Pt2Cu3Au3 (space group P2/m), 1 + 1 superlattice
functional: DFT (PBEsol)
electronic density of states near the Fermi level (within about 0.4 eV): 0.363 states/eV per atom

ZnSiSbAs (space group Pc), 2 + 2 superlattice
functional: PET-OMat-S (machine-learned potential)
formation energy: -0.05 eV per atom

Sc3Ru2Fe (space group Cmmm)
functional: DFT (PBEsol)
density: 6.910 g/cc
mean nearest-neighbour distance: 2.719 Å
cell length a: 4.449 Å
lattice parameter b: 13.39 Å
lattice parameter c: 3.169 Å
mean nearest-neighbour (NN) distance of iron for a coordination number of 8: 2.744 Å

RbAgC2 (space group P4_2/mmc)
functional: PET-OMAD-S (machine-learned potential)
formation energy: 0.46 eV per atom

Zr4C (space group Pm-3m)
functional: SCAN
remark: doubtful: it includes the strain energy of another functional's geometry
formation energy: -0.34 eV per atom

InAl2GaP2Sb2 (space group P1)
functional: r2SCAN meta-GGA
mean atomic volume: 25.7 Å³ per atom

Ti2PSe2, sheet, two layers, parallel, Se over Se
functional: r2SCAN+D3(BJ)
cell length a: 3.502 Å
mean nearest-neighbour distance: 2.501 Å
thickness t measured between outermost atomic centres: 15.42 Å
distance between the centres of the two layers: 9.476 Å

Hf2NiCu3Al2 (space group P3m1)
functional: optB86b-vdW
electronic density of states near the Fermi level (within about 0.4 eV): 0.443 states/eV per atom

LiNbFePb (space group F-43m)
functional: BEEF-vdW
remark: doubtful: it includes the strain energy of another functional's geometry
formation energy: 0.14 eV per atom

La2Pd2Ga4SiGe (space group Pmm2), 1 + 1 superlattice
functional: r2SCAN meta-GGA
mean atomic volume: 19.3 Å³ per atom

Y4CdPdAg2 (space group P4/nmm), m/n superlattice, m = 2, n = 2
functional: PET-OMAD-S (machine-learned potential)
formation energy: -0.48 eV per atom

KGdSeS (space group P2/m)
functional: DFT (PBEsol)
density: 4.691 g/cc
mean nearest-neighbour distance: 2.899 Å
cell length a: 7.129 Å
lattice parameter b: 4.117 Å
lattice parameter c: 7.787 Å
interaxial angle β in the conventional cell: 107.8 degrees

Pt2CoNi2Al3 (space group R3m)
functional: MACE-MPA-0 (machine-learned potential)
elastic tensor component C11: 276.3 GPa
elastic tensor component C12: 160.0 GPa
elastic tensor component C13: 123.0 GPa
elastic tensor component C33: 294.3 GPa
elastic tensor component C44: 22.59 GPa
frequency of the highest optical mode at Γ in the computed cell: 307.6 cm⁻¹

Mo2C (molybdenum hemicarbide) (space group P-3m1)
functional: r2SCAN meta-GGA
elastic tensor component C33: 491.3 GPa
elastic tensor component C44: 135.1 GPa
Poisson's ratio (Voigt–Reuss–Hill average): 0.273
aggregate compressional wave velocity VP: 7.323 km/s
polycrystalline shear wave velocity: 4.092 km/s
Debye temperature (elastic): 584.6 K
measured: Mo2C (Pbcn): Poisson's ratio = 0.264 (ultrasonic pulse-echo), longitudinal speed of sound = 6.906 km/s (polycrystal, ultrasonic pulse-echo), transverse speed of sound = 3.905 km/s (polycrystal, ultrasonic pulse-echo), Debye temperature = 559 K (polycrystal, from elastic constants, ultrasonic pulse-echo)

Ba2AgAuIn (space group Pmmm), m/n superlattice, m = 1, n = 1
functional: PET-MAD-S 1.6 (machine-learned potential)
mean atomic volume: 31.3 Å³ per atom

YCoFeSi2 (space group I-4m2)
functional: HSE06 hybrid DFT
electronic density of states near the Fermi level (within about 0.4 eV): 0.306 states/eV per atom

CoFeAl4 (space group P4/mmm)
functional: DFT-LDA
remark: doubtful: it includes the strain energy of another functional's geometry
formation energy: -0.45 eV per atom

SrY2Se2S2 (space group P2), 2 + 2 superlattice
functional: PET-MAD-S 1.6+D3(BJ) (machine-learned potential)
bulk elastic modulus: 46 GPa

MnFeNi4GaSi (space group P4mm), m/n superlattice, m = 2, n = 2
functional: DFT (PBEsol)
total magnetic moment per atom: 0.87 μB/atom

VMo2 (space group P-3m1)
functional: DFT (PBEsol)
bulk elastic modulus: 257 GPa

SrNiSnGe2 (space group I4mm)
functional: WC
remark: doubtful: it includes the strain energy of another functional's geometry
formation energy: -0.48 eV per atom

Ru3AsP (space group P3m1), m/n superlattice, m = 1, n = 1
functional: HSE06 hybrid DFT
formation energy: -0.47 eV per atom

ordered Ta0.5Nb0.5Pd (space group Pccm), m/n superlattice, m = 2, n = 2
functional: r2SCAN meta-GGA
mean nearest-neighbour (NN) distance of niobium for a coordination number of 14: 2.983 Å

InCrFCl2 (space group P4/mmm)
functional: DFT (PBEsol)
bulk elastic modulus: 53 GPa